Experiment gives C2H12N12O4 (C2/c) at ambient pressure a volume of 9.21 Å³/atom (173 K, diffraction). According to r²SCAN+D3(BJ), C₂H₁₂N₁₂O₄ (C2/c, no. 15) (at 4 GPa) has an atomic volume of 8.0 A^3/atom.
According to vdW-DF-cx, SrCrPO₂ (P4/mmm, no. 123) (at 4 GPa) has an atomic volume of 13.4 A^3/atom.
According to SevenNet-l3i5 (machine-learned potential), LaScAl₂O₆ (R32, no. 155) has an atomic volume of 10.5 A^3/atom.
In the lab, unstrained Au3In (Pmmn) shows a volume of 17.98 Å³/atom (diffraction). According to r2SCAN meta-GGA, Au3In (Pmmn) (+2.25% biaxial strain in the (001) plane) has an atomic volume of 18.6 A^3/atom.